DFT results

formula; space group; system; functional; remark; result; expt.
TaNbSi3C5; No. 156; at 4.5 GPa; DFT-PBEsol; doubtful: the average over energy may be far from the value at the Fermi level itself, and can even change the other way; mean density of states in a window of roughly ±0.2 eV centred on EF 0.355 states/eV per atom; -
L12 Mn3Ge; -; +2% biaxial strain in the (001) plane; DFT (LDA); -; "mean density of states in a window of roughly ±0.2 eV centred on EF 1.112 states/eV per atom; average Fermi velocity 1.942 10⁵ m/s; spin polarisation of the electronic states near the Fermi level 62.11 %; highest spin magnetic moment among all atomic sites 1.614 μ_B; elastic strain energy 2.620 meV atom⁻¹; average of the two in-plane principal stresses (tension taken as positive) 1.657 GPa"; unstrained Mn3Ge (Pm-3m): ordered moment 0.87 μB (powder, for Mn, saturation magnetisation per Mn)